compound & space group & system & measured & functional & remark & result \\
\hline
In$_{3}$B$_{2}$P$_{2}$Sb$_{3}$ & R3m & - & - & HSE06 & - & average volume per atom 24.5 A^3/atom \\
HfZrO$_{4}$ & Pc & +1% biaxial strain in the (001) plane & - & r2SCAN & - & distance from Zr to its farthest first-shell neighbor 2.276 Å; ε$_{⊥}$ (normal to the (001) plane) -0.670 % \\
ZnHgTe$_{2}$ & P3m1 & +3% biaxial strain in the (11-20) plane & - & r2SCAN & - & average volume per atom 33.1 A^3/atom \\
MgSn & Pm-3m & - & - & HSE03 & - & density of states N(E) averaged over approximately E$_{F}$ ± 0.2 eV 0.413 states/eV per atom \\
NaCa$_{2}$SbO & P4/mmm & - & - & HSE06 & - & computed direct gap E$_{g}$,dir 1.385 eV \\
ScInAl$_{2}$N$_{4}$ & R-3m & at 10 GPa & - & SOGGA & - & average volume per atom 9.6 A^3/atom \\
Cs$_{2}$NaAlF$_{6}$ & Fm-3m & - & Cs2NaAlF6 (R-3m): volume 16.42 Å³/atom (diffraction) & MACE-MPA-0 (machine-learned potential) & - & average volume per atom 16.7 A^3/atom \\
Ti3Mo & Amm2 & - & - & PBEsol & without LO-TO splitting & maximum zone-center phonon frequency (no LO-TO splitting) 216 cm⁻¹ \\
Ag$_{2}$HgSiSe$_{4}$ & I-42m & - & - & PET-MAD-S 1.6 (machine-learned potential) & - & lowest ω$_{opt}$(Γ) (< 0 if imaginary) 17.91 cm⁻¹ \\
Sc$_{2}$TaNbO$_{8}$ & P2 & - & - & HSE06 & - & conduction-band effective mass 1.99 m_0 \\
Sb$_{2}$GaN$_{2}$As & P3m1 & - & - & r2SCAN & - & computed energy gap 0.39 eV \\
kotulskite (PdTe) & - & +1% biaxial strain in the (0001) plane, other dimensions held & - & r2SCAN & - & density of states N(E) averaged over approximately E$_{F}$ ± 0.2 eV 0.524 states/eV per atom; ⟨v$_{F}$⟩ 5.758 10⁵ m/s; energy relative to the unstrained structure 3.162 meV/atom; mean in-plane stress σ$_{∥}$ (positive = tensile) 2.284 GPa \\
RbLi2SbBr6 & R-3 & - & - & PBEsol & - & average volume per atom 33.4 A^3/atom \\
HgZn$_{7}$S$_{7}$Se & P3m1 & - & - & PBEsol & - & computed energy gap 0.27 eV \\
CH$_{2}$ClF & P2$_{1}$ & - & - & LDA & - & computed energy gap 5.94 eV \\
CN & Pnnm & - & - & B3LYP & - & computed direct gap E$_{g}$,dir 6.537 eV \\